Ta2Pd3Ru3Si4 [I4/mmm] was studied in HSE06 hybrid DFT, where its computed band gap equals 0.00 eV. CsNbO₃ [P4mm, No. 99] was studied in TASK, where its computed band gap equals 2.48 eV. Within DFT-LDA, rhombohedral BN (-3% uniaxial strain along [11-20]) is found to have a computed band gap of 3.86 eV. In the lab, unstrained BN (3-layer polytype, R3m) shows an optical gap of 5.95 eV (8 K, micro-photoluminescence). Within HSE06+D3(BJ), CdSbO2F [P21/m] (+1% biaxial strain in the (100) plane) is found to have a computed band gap of 3.19 eV. ordered Ba₀.₅Ca₀.₅AuBi [P3̄m1, No. 164] was studied in HSE06 hybrid DFT, where its computed band gap equals 0.00 eV. Within HSE06 hybrid DFT, Y₃AlN [Pm3̄m, No. 221] (+1.6% biaxial strain in the (111) plane, other dimensions held) is found to have a computed band gap of 0.00 eV. PdInAu₂Sn₂ [R3m, No. 160] was studied in HSE06 hybrid DFT, where its computed band gap equals 0.00 eV. Within HSE06 hybrid DFT, B2Ga2Al3As7 [R3m] is found to have a computed band gap of 0.95 eV. TaMoW₂ [Fm3̄m, No. 225] was studied in PBEsol+DMFT, where its computed band gap equals 0.00 eV. Ca₂CdTeO₆ [R3, No. 146] was studied in HSE06 hybrid DFT, where its computed band gap equals 3.74 eV. As measured, Ca2CdTeO6 (P21/c) has a band gap of 3.9 eV (powder, diffuse reflectance). Within DD-r2SCANH+SOC, RbLiTiF₆ [P312, No. 149] is found to have a computed band gap of 11.30 eV. Within DFT-LDA, HfPdAgGa [F4̄3m, No. 216] is found to have a computed band gap of 0.00 eV. ordered Cd₀.₇₅Hg₀.₂₅Te [P4̄3m, No. 215] was studied in HSE06 hybrid DFT, where its computed band gap equals 1.05 eV. Experiment gives Cd0.75Hg0.25Te (alloy, F-43m) an optical gap of 1.03 eV (film, electrodeposited, annealed at 300 C, optical absorption). YIrZn [Cmcm, No. 63] was studied in HSE06 hybrid DFT, where its computed band gap equals 0.00 eV. Within HSE06 hybrid DFT, HfPdCuSn₂ [I4̄m2, No. 119] is found to have a computed band gap of 0.00 eV. Zr₂PdZn₃In₂ [P4̄m2, No. 115] (on the lattice of Zr2PdCu3In2) was studied in SCAN+rVV10, where its computed band gap equals 0.00 eV. La₃FeBi [R3m, No. 160] (-1% biaxial strain in the (0001) plane) was studied in r2SCAN meta-GGA, where its computed band gap equals 0.00 eV. Hf₂GeTiO₈ [Cmm2, No. 35] was studied in MVS, where its computed band gap equals 2.72 eV. Within r2SCAN meta-GGA, Ba₂Bi₃ [Immm, No. 71] (+2% biaxial strain in the (001) plane, other dimensions held) is found to have a computed band gap of 0.00 eV. In the lab, unstrained Ba2Bi3 (Immm) shows a band gap of 0 eV (a metal, no gap). Within HSE06 hybrid DFT, Hf₂NiIr [Fm3̄m, No. 225] is found to have a computed band gap of 0.00 eV. Within HSE06 hybrid DFT, Cd3Zn2Te5 [R3m] (+3% uniaxial strain along [11-20]) is found to have a computed band gap of 1.49 eV. As measured, Zn0.40Cd0.60Te (alloy, F-43m) has a band gap of 1.84 eV (film, 4.5 K, exciton photoluminescence plus binding energy). AlSiAs [Cm, No. 8] was studied in r2SCAN meta-GGA, where its computed band gap equals 1.33 eV. L10 CoPt [P4/mmm] (+2.4% uniaxial strain along [110]) was studied in BLYP, where its computed band gap equals 0.00 eV. In experiments on unstrained CoPt (phase not stated), the band gap is 0 eV (metallic, no gap). Within HSE06 hybrid DFT, NiB [I4₁/amd, No. 141] is found to have a computed band gap of 0.00 eV. In experiments on NiB (Cmcm), the band gap is 0 eV (metallic, no gap).